[GGA-PBE] BaTe2S [P-421m]: volume = 34.3 Å³/atom
[HSE] perovskite BaZrS3 [Pnma], (001)-oriented surface, slab thickness = 10.5 Å (remark: doubtful: a label or description may not fit the structure that was computed): calculated band gap = 1.84 eV [measured: bulk BaZrS3 (distorted perovskite, Pnma): band gap = 1.83 eV (powder, diffuse reflectance and transmittance)]
[r²SCAN] HfSnSO3 [Cm] (remark: doubtful: the cell and its end members may not have kept one structure): energy of mixing from HfSnO4 and HfSnS4 in the P-421m structure = 124.5 meV/atom
[GGA-PBEsol] Ga2Al4PAs5 [P3m1], neutral As_Ga defect (site 1 of 2), 36-site supercell, all Δμ = 0 relative to the elemental phases: formation energy = 2.01 eV
[GGA-PBE] La5Sb3 [P63/mcm], neutral H_i defect, 32-site supercell, μ_La at the La-rich limit (remark: doubtful: it includes the strain energy of another functional's geometry): formation energy = -1.08 eV
[LDA] InGa3O6 [R3], Cd_Ga defect (site 2 of 3), substituted fraction x = 1/12: net spin moment of the cell = 1 μB, largest spin moment on one atom = 0.090 μB
[LDA] L10 NiFe [P4/mmm]: magnetic moment = 1.52 μB/atom [measured: Fe0.5Ni0.5 (alloy, Fm-3m): saturation moment per atom = 1.65 μB (magnetisation)]
[GGA-PBEsol] Zr2SiGe [Pmn21], (010)-oriented surface, slab thickness = 14.0 Å: density of states within about 0.2 eV of the Fermi level = 0.509 states/eV per atom
[HSE] ilmenite-type LiNbO3: calculated band gap = 5.36 eV [measured: LiNbO3 (R3c): band gap = 4.0 eV (approximate value)]
[PET-MAD-S 1.6 (machine-learned potential)] WC-type NbN, (11-20)-oriented surface, slab thickness = 10.3 Å: surface energy = 3.32 J/m2
[GGA-PBEsol] WO2F2, neutral O vacancy in a sheet, 20-atom cell, from the pure elements: formation energy = 4.26 eV
[GGA-PBEsol] TiCo2Al [P4/mmm], neutral Vac_Al defect, 32-site supercell, all Δμ = 0 relative to the elemental phases: formation energy = 2.81 eV
[HSE] TaVO5 [Pnma], Sn substituting for Ta, 1 in 4: calculated widest gap near the Fermi level = 2.349 eV, calculated gap between filled and empty levels = 0.000 eV, largest spin moment on one atom = 0.227 μB
[GGA-PBE] ZnSn2O5 [Cmcm], (001) surface, 10.4 Å film: electron affinity = 5.85 eV
[r²SCAN+D3(BJ)] Cu2Al3 [R-3m], (10-11)-oriented surface, slab thickness = 4.9 Å (remark: doubtful): density of states within about 0.2 eV of the Fermi level = 0.266 states/eV per atom
[GW (G0W0@PBEsol)] CO2 [P6222]: calculated band gap = 9.29 eV
[GGA-PBEsol] NbTaSi2 [Pmm2]: density of states within about 0.4 eV of the Fermi level = 0.398 states/eV per atom
[GGA-PBE] α-Si3N4, S_N defect (site 4 of 4), substituted fraction x = 1/16 (remark: doubtful: it includes the strain energy of another functional's geometry): substitution energy = 4.74 eV
[GGA-PBEsol] PtPd, thin film exposing the (101) face, t_film ≈ 14 Å, surface ∥ parent {111}_cubic, outermost Pt → Ru: mean distance to the nearest neighbour = 2.668 Å, height between the outermost atoms = 11.32 Å, distance from a replaced site to the nearest atom of the rest of the film = 2.563 Å
[GGA-PBE] NbP [I41md], (110)-oriented surface, slab thickness = 3.5 Å: work function = 4.39 eV
[optB88-vdW] TiTaAl4 [Amm2], (010)-oriented surface, slab thickness = 5.8 Å (remark: doubtful: it includes the strain energy of another functional's geometry): surface energy = 1.81 J/m2
[GGA-PBEsol] 4H-BaMnO3, neutral Vac_Mn defect, calculated in a cell of 40 atoms (remark: not the ground state): calculated widest gap near the Fermi level = 0.424 eV, calculated gap between filled and empty levels = 0.000 eV
[r²SCAN+D3(BJ)] HfNbS4 [P-3m1], neutral Vac_S defect (next to 3 Hf), calculated in a cell of 24 atoms: density of states within about 0.4 eV of the Fermi level = 0.495 states/eV per atom
[optB88-vdW] Hf2SSeTe2 [P3m1], As_S defect, substituted fraction x = 1/4: density of states within about 0.4 eV of the Fermi level = 0.206 states/eV per atom
[GGA-PBEsol] FeCoPt2 [Pmmm] (remark: without LO-TO splitting): highest zone-center phonon = 238 cm-1
[MS2] Ta2WS6 [Cm], sheet, 2 layers: work function = 6.09 eV
[PBE0@PBE] SnAl2GeO6 [R3]: calculated band gap = 3.18 eV
[LDA] Mo2Pt3Au3 [P4mm], Zn_Au defect (next to 4 Au, 4 Mo and 4 Pt), 8.33% Zn doping: density of states within about 0.4 eV of the Fermi level = 1.494 states/eV per atom
[GGA-PBE] MgGeBr6, Fe_Ge defect in a sheet, substituted fraction x = 1/4: lattice constant a = 6.640 Å, height between the outermost atoms = 2.966 Å, mean distance from the doped site to its 6 nearest neighbours = 2.437 Å, change in area per atom = -0.599 %
[PBE0@PBE] α-cristobalite SiO2 [P41212], B_Si defect, substituted fraction x = 1/8: calculated widest gap near the Fermi level = 6.348 eV, calculated gap between filled and empty levels = 1.696 eV, net spin moment of the cell = 1 μB, largest spin moment on one atom = 0.143 μB [measured: undoped SiO2 (phase not stated): band gap = 9.0 eV (indirect)]
[WC] cubic Li2S, (110)-oriented surface, slab thickness = 6.1 Å: calculated smallest direct gap = 3.474 eV
[GGA-PBEsol] YInN2 [R-3m], neutral O interstitial, 28-atom cell, from the pure elements: formation energy = 0.10 eV